PET-OMAD-S (machine-learned potential) run on Ni2InBi (Pmn2_1, no. 31), under biaxial strain of +4.5% in the (010) plane, other dimensions fixed finished: strain energy per atom = 44.08 meV per atom, average in-plane stress (σ_xx + σ_yy)/2 (tensile > 0) = 8.234 GPa
PBE run on YScPb (I4/mmm, no. 139) finished: frequency of the lowest Γ-point optical mode (negative values denote imaginary frequencies) = 56.82 cm^-1
PBE run on MgGePBi (R3m, no. 160) (remark: doubtful) finished: density of electronic states g(E) within roughly 0.2 eV on either side of the Fermi level = 0.367 states/eV per atom
PBEsol run on TaWC2 (R-3m, no. 166), uniaxial [1-100] strain of +1.6% finished: mean atomic volume = 10.7 A^3/atom
PBEsol run on ordered InP0.2As0.8 (I-4m2, no. 119), uniaxial [110] strain of +1.5% finished: strain energy per atom = 0.893 meV per atom, σ_uniaxial (tensile > 0) = 0.745 GPa
PBE+D3(BJ) run on rock-salt rubidium bromide finished: mean atomic volume = 41.3 A^3/atom; vs observed: volume = 40.65 Å³/atom (diffraction)
optB88-vdW run on zinc-blende molybdenum mononitride (remark: doubtful: it includes the strain energy of another functional's geometry) finished: E − E(P63mc) = 368.5 meV per atom
PET-OMat-S (machine-learned potential) run on sodium iron arsenide (P4/nmm, no. 129), uniaxial [001] strain of -1% finished: mean atomic volume = 18.0 A^3/atom
PBEsol run on B20 chromium monosilicide finished: cell length a = 4.556 Å, ρ_calc = 5.626 g/cm3, mean nearest-neighbour distance = 2.291 Å, min. Cr–1NN distance = 2.291 Å, maximum first-shell bond length around chromium = 2.795 Å; vs observed: a = 4.62 Å (B20 (FeSi type)), density = 5.43 g/cm³ (pycnometry)
PBE+D2 run on ordered AlAs0.75P0.25 (P-43m, no. 215) finished: directionally averaged hole effective mass (harmonic mean) = 0.267 m0
PBE+D3(BJ) run on β-HfNBr (R-3m) finished: ρ_calc = 8.284 g/cm3, mean nearest-neighbour distance = 2.370 Å, cell length a = 3.599 Å, cell parameter along the c axis = 29.20 Å, average nearest-neighbor distance at the 6-coordinate Br site = 3.022 Å; vs observed: a = 3.61, c = 29.294 Å (single crystal, single-crystal X-ray diffraction)
PBEsol run on Ga2AlAs3 (P3m1, no. 156), uniaxial [11-20] strain of -1% finished: strain energy per atom = 0.801 meV per atom, σ_uniaxial (tensile > 0) = -1.111 GPa